We ran HSE on rhombohedral Li3MoO3F3 [R3] and found that its calculated energy band gap is 5.8 eV.

We ran rev-vdW-DF2 on monoclinic Ge3SSeTe [Cm] and found that its cell volume per atom is 24 Å^3/atom.

When Heusler TiNi2Ga is calculated with GGA-PBEsol, the cell volume per atom is 12 Å^3/atom. Measurements on it find a volume of 12.71 Å³/atom (diffraction).

When HfS2 [Pbca] is calculated with r²SCAN, the density is 6.831 g/cc, the mean nearest-neighbour (NN) spacing is 2.531 angstrom, the cell length a is 6.158 angstrom, the lattice parameter b is 11.99 angstrom, the length of lattice vector c is 6.391 angstrom and the mean radius of the first coordination shell around the sulfur site is 2.612 angstrom. Experiment gives HfS2 (hexagonal, P-3m1) a density of 6.03 g/cm³ (theoretical density).

When trigonal Hg4SnGe3S4 [P3m1] (in the Hg4SnPb3S4 lattice) is calculated with HSE12s, the calculated energy band gap is 1.1 eV.

When zinc-blende AlN is calculated with DFT-LDA, the average electronic part of the relative permittivity is 4.544, the static refractive index n(0) averaged over directions is 2.132 and the birefringence (n_e − n_o) is 0.000. In the lab, it shows an electronic permittivity of 4.2 (zinc blende). In the lab, AlN (P63mc) shows a refractive index of 2.1.

When orthorhombic HfNbW2C4 [Cmmm] is calculated with HSE, the density of states N(E) averaged over approximately E_F ± 0.2 eV is 0.319 states/eV per atom.

When cubic Y6AlGaC2 [Fm-3m] is calculated with GGA-PBEsol, the formation energy from the elements is -0.5 eV/atom.

When α-WP2 is calculated with GGA-PBEsol, the cell volume per atom is 14 Å^3/atom. When it is measured, the volume is 14.60 Å³/atom (diffraction).

When orthorhombic LaMoN3 [Pmc2_1] (+1.6% axial strain along [010] at fixed cross-section) is calculated with r²SCAN, the total (electronic + ionic) dielectric constant is 131.

When rhombohedral NaIrS2 [R3m] is calculated with WC, the directional harmonic mean hole mass ⟨1/m_h*⟩⁻¹ is 0.971 mₑ.

We ran HSEsol on tetragonal Sr4AsBiO [I4mm] and found that its calculated energy band gap is 1.7 eV.

We ran GGA-PBEsol on monoclinic YScAl2N4 [P2/m] (remark: doubtful) and found that its average electronic part of the relative permittivity is 8.216 and its static refractive index n(0) averaged over directions is 2.866.

When Co2MnNiB2 [Fmm2] (+2.25% shear strain between [001] and [100]) is calculated with GGA-PBEsol, the lowest optical phonon frequency at Γ (imaginary shown as negative) is 119.6 cm⁻¹.

We ran TASK on Li2InGaSe4 [I-4] and found that its calculated direct band gap is 3.276 eV.

We ran r²SCAN on orthorhombic CaAuSb [Amm2] and found that its cell volume per atom is 26 Å^3/atom. As measured, CaAuSb (P63/mmc) has a volume of 23.85 Å³/atom (diffraction).